SOGGA11 gives Y3Zn2CdIn6 (C2/m, #12) (-1% axial strain in the [010] direction) a D(E) averaged from about 0.4 eV below to about 0.4 eV above E_F of 0.395 states/eV per atom, a strain energy per atom of 0.990 meV atom⁻¹ and a uniaxial stress σ (positive in tension) of -0.900 GPa. HSE06 hybrid DFT gives α-stannous sulfide (Pnma, #62) (pressurized to 2 GPa) a computed bandgap energy of 1.05 eV. As measured, SnS (Pnma) at ambient pressure has a band gap of 1.06 eV (single crystal, XPS and inverse photoemission).